* La1 Mo1 N3 (C2/c, #15): DFT (r2SCAN) linear pressure coefficient of E_g -7.1 meV/GPa, calculated change in band gap per unit volumetric strain 0.60 eV, calculated volume deformation potential of the minimum direct band gap 0.48 eV, hydrostatic bulk modulus 83.6 GPa
* magnesium monosulfide (R3m, #160): DFT (r2SCAN) linear pressure coefficient of E_g 87.9 meV/GPa, calculated change in band gap per unit volumetric strain -5.27 eV, calculated volume deformation potential of the minimum direct band gap -5.27 eV, hydrostatic bulk modulus 59.9 GPa; vs lab value: MgS (Fm-3m): bulk modulus 78.9 GPa (powder, high-pressure equation of state)
* Ir1 O6 Sc1 Y1 (P-31c, #163): DFT (r2SCAN) linear pressure coefficient of E_g -5.4 meV/GPa, calculated change in band gap per unit volumetric strain 0.79 eV, calculated volume deformation potential of the minimum direct band gap 0.97 eV, relative change in magnetic moment per unit volumetric strain, (dM/M)/(dV/V) 0.13, hydrostatic bulk modulus 148 GPa
* 1T-hafnium(IV) sulfide: r²SCAN+rVV10 linear pressure coefficient of E_g -145 meV/GPa, calculated change in band gap per unit volumetric strain 4.27 eV, calculated volume deformation potential of the minimum direct band gap 2.00 eV, hydrostatic bulk modulus 29.6 GPa; vs lab value: bulk modulus 31.9 GPa
* Ba1 Er2 O10 Si3 (P21/m, #11): DFT (r2SCAN) (remark: 4f levels left out) linear pressure coefficient of E_g 53.0 meV/GPa, calculated change in band gap per unit volumetric strain -5.51 eV, calculated volume deformation potential of the minimum direct band gap -5.51 eV, hydrostatic bulk modulus 104 GPa
* Ga1 Ni1 O4 Zn1 (C2/c, #15): r²SCAN+U linear pressure coefficient of E_g 0.2 meV/GPa, calculated change in band gap per unit volumetric strain -0.04 eV, calculated volume deformation potential of the minimum direct band gap -0.42 eV, relative change in magnetic moment per unit volumetric strain, (dM/M)/(dV/V) 1.03, hydrostatic bulk modulus 191 GPa
* C10H10N4OS (P-1, #2): r²SCAN+rVV10 linear pressure coefficient of E_g -126 meV/GPa, calculated change in band gap per unit volumetric strain 1.63 eV, calculated volume deformation potential of the minimum direct band gap 1.30 eV, hydrostatic bulk modulus 12.9 GPa
* K2ZnCl4 (Pnma): r²SCAN+rVV10 linear pressure coefficient of E_g 36.7 meV/GPa, calculated change in band gap per unit volumetric strain -0.62 eV, calculated volume deformation potential of the minimum direct band gap -0.62 eV, hydrostatic bulk modulus 16.9 GPa